cubic Lu6AuCd (Pm-3) by PBE -> V/N 25.9 Å³ per atom
trigonal NaSbCl2I2 (P3m1), P = 3 GPa by PBE+D3(BJ) -> V/N 26.8 Å³ per atom
orthorhombic Ti2TaVSi4 (Pmmm), under uniaxial strain of +1.5% in the [010] direction by r2SCAN -> V/N 14.5 Å³ per atom
monoclinic Cu2Sc2S3Se (C2), under uniaxial strain of -2% in the [100] direction by PBEsol -> V/N 20.9 Å³ per atom
tetragonal MnNi2Si (P4/mmm) by PET-OMat-S (machine-learned potential) -> V/N 11.7 Å³ per atom
trigonal TiCo6Ge3Si3 (P3m1) by PBE -> V/N 12.4 Å³ per atom
monoclinic TiSi2O6 (C2) by r2SCAN+rVV10 -> V/N 13.7 Å³ per atom
Ca2ZrSnO6 (P4/mmm) by MACE-MPA-0 (machine-learned potential) -> V/N 13.9 Å³ per atom
tetragonal Zn3Sn2Se2Te3 (I4mm), P = 2 GPa by PBE -> V/N 25.0 Å³ per atom
CdCl2-type nickel chloride (R-3m) by PET-OMat-S+D3(BJ) (machine-learned potential) -> V/N 19.4 Å³ per atom; vs expt.: volume = 20.31 Å³/atom (diffraction)
tetragonal Nb2V2GeSi (P4mm) by PBEsol -> V/N 14.7 Å³ per atom
Fe2Pt3Ni3 (P4mm), -2% uniaxial strain along [001] by EAM (force field) -> V/N 12.2 Å³ per atom
Au (Fm-3m), -0.8% biaxial strain in the (001) plane by LDA -> V/N 16.8 Å³ per atom; vs expt.: unstrained Au (Fm-3m): volume = 16.96 Å³/atom (diffraction)
rhombohedral TiSi4C5 (R3m) by GFN1-xTB (tight binding) -> V/N 11.3 Å³ per atom
tetragonal SnSi6C7 (I-4m2), (001) biaxial strain, ε = +1% by PET-OMat-S (machine-learned potential) -> V/N 11.4 Å³ per atom
monoclinic Fe3PtNi2 (C2/m), (001) biaxial strain, ε = +1% by PBE -> V/N 12.4 Å³ per atom
InGaAl2N4 (P-42m) by MACE-MPA-0+D3(BJ) (machine-learned potential) -> V/N 11.8 Å³ per atom
rhombohedral CsLiNb2O6 (R32) by SevenNet-0 (machine-learned potential) -> V/N 13.6 Å³ per atom
nordenskiöldine (CaB2SnO6), P = 12 GPa by optB88-vdW -> V/N 10.3 Å³ per atom; vs expt.: CaB2SnO6 (R-3) at ambient pressure: volume = 10.96 Å³/atom (diffraction)
monoclinic titanium orthosilicate (TiSiO4) (C2), (001) biaxial strain, ε = +1.5% by WC -> V/N 20.9 Å³ per atom
t-zirconia, (001) biaxial strain, ε = +2.4% by CHGNet 0.3.0 (machine-learned potential) -> V/N 12.1 Å³ per atom; vs expt.: unstrained ZrO2 (P42/nmc): volume = 11.13 Å³/atom (diffraction)
zinc blende SnGe by PBE -> V/N 30.0 Å³ per atom
rhombohedral Ni3O2 (R-3m) by LDA -> V/N 10.3 Å³ per atom
ZrPdSe4 (P2/m), -2.4% uniaxial strain along [001] by LDA -> V/N 21.1 Å³ per atom
hcp aluminum by MACE-MPA-0 (machine-learned potential) -> V/N 16.5 Å³ per atom; vs expt.: Al (Fm-3m): volume = 16.41 Å³/atom (diffraction)
rhombohedral InAl2GaO6 (R3) by PBE+D3 -> V/N 10.0 Å³ per atom
rhombohedral HfAlC2 (R-3m), (0001) biaxial strain, ε = -1% by PBE -> V/N 11.2 Å³ per atom
monoclinic RbBSe3 (P2_1/c), (100) biaxial strain, ε = +0.8% by PBE -> V/N 29.6 Å³ per atom; vs expt.: unstrained RbBSe3 (P21/c): volume = 26.77 Å³/atom (diffraction)
B2 ZrRu (Pm-3m), P = 3 GPa by MACE-MPA-0 (machine-learned potential) -> V/N 17.3 Å³ per atom; vs expt.: ZrRu (Pm-3m) at ambient pressure: volume = 17.21 Å³/atom (diffraction)
trigonal SnSiGe2 (P3m1), (0001) biaxial strain, ε = +3% by PBE -> V/N 27.4 Å³ per atom
trigonal CaCd2As2 (P-3m1) by CHGNet 0.3.0 (machine-learned potential) -> V/N 24.9 Å³ per atom; vs expt.: volume = 23.99 Å³/atom (diffraction)
trigonal NbMo7N8 (P3m1), under uniaxial strain of -1% in the [0001] direction by PBEsol -> V/N 9.9 Å³ per atom